Simulation summary

compound	symmetry	case	method	remark	result	experimental value
ZrSn₃S₈	R3̄m, No. 166	-	AM05	-	hole effective mass (harmonic mean over directions) 0.994 m_0	-
AgP2	P21/c	-1% biaxial strain in the (001) plane	PBEsol+D3	-	hole effective mass (harmonic mean over directions) 0.302 m_0	-
ordered InGa₀.₅Al₀.₅O₃	P6̄m2, No. 187	-1% biaxial strain parallel to (112̄0)	rSCAN	doubtful	hole effective mass (harmonic mean over directions) 1.859 m_0	-
BeY₂As₂Te	P6̄m2, No. 187	-	PBEsol	-	hole effective mass (harmonic mean over directions) 0.284 m_0	-
Ti₂N₂O	Cmc2₁, No. 36	-	PBEsol	doubtful	hole effective mass (harmonic mean over directions) 1.786 m_0	-
Li2Si2O5	Ccc2	+2% biaxial strain in the (001) plane	GLLB-SC	doubtful	hole effective mass (harmonic mean over directions) 5.540 m_0	-
BaAl₂HfO₆	P4/mmm, No. 123	-	r²SCAN	-	hole effective mass (harmonic mean over directions) 1.991 m_0	-
MnSe	Cmc21	-	WC	doubtful	hole effective mass (harmonic mean over directions) 0.982 m_0	-
ScCu₂GaO₄	P3̄m1, No. 164	-	r²SCAN	doubtful	hole effective mass (harmonic mean over directions) 1.907 m_0	-
MgAl₄GeN₆	Cm, No. 8	-	PBEsol	doubtful	hole effective mass (harmonic mean over directions) 0.977 m_0	-
ordered W₀.₅Mo₀.₅O₃	P2₁, No. 4	uniaxial strain ∥ [100]: +2.25%	PBEsol	doubtful: the cells may differ in a second way, such as a distortion that only some of them made, so their differences needn't come from the stated change	hole effective mass (harmonic mean over directions) 1.900 m_0; E_strain 1.926 meV per atom	-
HfSi₂O₆	C2, No. 5	+1.6% biaxial strain parallel to (001)	PBE	-	hole effective mass (harmonic mean over directions) 2.677 m_0; E_strain 1.416 meV per atom; average in-plane stress (tensile positive) 1.125 GPa	-
Cd3Zn2S4Se	R3m	-	PBE	-	hole effective mass (harmonic mean over directions) 0.358 m_0	-
ordered Sn₀.₅Si₀.₅O₂	I4̄, No. 82	-	PBE	doubtful	hole effective mass (harmonic mean over directions) 4.524 m_0	-
orthorhombic yttrium orthochromite	-	+2% biaxial strain in (100), no Poisson relaxation	revTPSS	not the ground state	hole effective mass (harmonic mean over directions) 2.598 m_0; largest single-site spin moment (m_max) 2.785 μ_B	YCrO3 (Pnma): ordered moment = 2.45 μB (for Cr, at 12 K, by neutron diffraction, on a powder)
ordered Ba₀.₅Ca₀.₅Hf₀.₅Zr₀.₅O₃	Pmmm, No. 47	using the BaPbHfZrO₆ cell parameters	PBEsol	doubtful	hole effective mass (harmonic mean over directions) 1.242 m_0	-
ordered PbZr₀.₅Ti₀.₅O₃	I4mm, No. 107	-	PBEsol	-	hole effective mass (harmonic mean over directions) 0.496 m_0	-
GaAlO₃	R3m, No. 160	-	TASK	-	hole effective mass (harmonic mean over directions) 0.891 m_0	-
HfTi3O8	P2/m	-	PBEsol	-	hole effective mass (harmonic mean over directions) 2.164 m_0	-
YGaP2	P-4m2	-	r²SCAN	-	hole effective mass (harmonic mean over directions) 0.712 m_0; elastic stiffness coefficient c11 107.7 GPa; elastic stiffness coefficient c12 29.88 GPa; elastic stiffness coefficient c13 54.91 GPa; elastic stiffness coefficient c33 118.0 GPa	-
InGaAl4P6	C222	-	WC	-	hole effective mass (harmonic mean over directions) 0.296 m_0	-
ordered InGa₀.₅Al₀.₅Se₃	Cm, No. 8	-	PBE	-	hole effective mass (harmonic mean over directions) 0.689 m_0	-
MgLaLuO₄	I4mm, No. 107	-	r²SCAN	-	hole effective mass (harmonic mean over directions) 2.074 m_0	-
cubic perovskite KNiF3	Pm-3m	-	PBE+U	doubtful	hole effective mass (harmonic mean over directions) 6.172 m_0	-
ordered W₀.₇₅Mo₀.₂₅S₀.₅Se₁.₅	Pm, No. 6	uniaxial strain ∥ [010]: +3%	GFN1-xTB (tight binding)	-	hole effective mass (harmonic mean over directions) 0.699 m_0; E_strain 8.001 meV per atom; uniaxial tensile stress (negative in compression) 4.469 GPa	-
ordered Ga₀.₅Al₀.₅N	P3m1, No. 156	-2.4% biaxial strain parallel to (0001)	LAK	-	hole effective mass (harmonic mean over directions) 0.743 m_0	-
SnZnGe₂N₄	Cm, No. 8	-	vdW-DF	doubtful: the gap is so narrow that the bands may be inverted	hole effective mass (harmonic mean over directions) 0.805 m_0	-
ordered AlTe₀.₅Se₀.₅	R3m, No. 160	-	optB88-vdW	-	hole effective mass (harmonic mean over directions) 0.350 m_0	-
ScBa₂NbO₆	P4/mmm, No. 123	+4.5% biaxial strain parallel to (001)	PBEsol	doubtful	hole effective mass (harmonic mean over directions) 1.587 m_0	-
CdZn2Te3	C2221	+2.25% biaxial strain in the (100) plane	GLLB-SC	-	hole effective mass (harmonic mean over directions) 0.212 m_0	-
Ge₂PBr	-	freestanding sheet, in-plane εxx = εyy = +2%	PBE	-	hole effective mass (harmonic mean over directions) 0.293 m_0	-
PbZnSe₂	P6̄m2, No. 187	-	LDA	doubtful: the gap is so narrow that the bands may be inverted	hole effective mass (harmonic mean over directions) 0.973 m_0	-